Computed values

HfSiO$_4$ (hafnium orthosilicate) (P2$_1$, #4), (001) biaxial strain, ε = -3%; GGA-PBEsol; unit cell dimension a 7.685 Å; cell parameter along the b axis 7.712 Å; c-axis lattice parameter 7.915 Å; mass density 3.831 g cm⁻³; mean nearest-neighbor separation 1.723 Å; min. Hf–1NN distance 1.919 Å; vs experiment: unstrained HfSiO4 (hafnon, zircon type, I41/amd): density = 7 g/cm³
wurtzite cadmium telluride (P6$_3$mc, #186); PBE+D3(BJ); atomic volume 34.3 Å3/atom; vs experiment: CdTe (F-43m): volume = 34.01 Å³/atom (diffraction)
r-boron nitride; GFN1-xTB (tight binding); atomic volume 9.2 Å3/atom; vs experiment: BN (F-43m): volume = 5.91 Å³/atom (diffraction)
SnPbHf$_2$O$_6$ (Amm2, #38), (010) biaxial strain, ε = +2%; SevenNet-0 (machine-learned potential); strain-induced change in total energy 7.807 meV per atom; average in-plane stress (σ$_{xx}$ + σ$_{yy}$)/2 (tensile > 0) 4.189 GPa
Pb$_3$ZrPtS$_7$ (I4mm, #107); GGA-PBE; formation energy from the elements -0.54 eV atom⁻¹
Mg2AsCl (R3m), on the lattice of Mg2PCl; MACE-MPA-0 (machine-learned potential) (remark: without LO-TO splitting); highest optical phonon frequency at Γ 374 1/cm
Al$_3$AsSb$_2$ (P3m1, #156), (11$\bar{2}$0) biaxial strain, ε = -3%; PBE0 (remark: doubtful: it includes the strain energy of another functional's geometry); strain-induced change in total energy 9.837 meV per atom
hcp magnesium metal (P6$_3$/mmc, #194); revPBE; atomic volume 23.4 Å3/atom; vs experiment: volume = 23.79 Å³/atom (diffraction)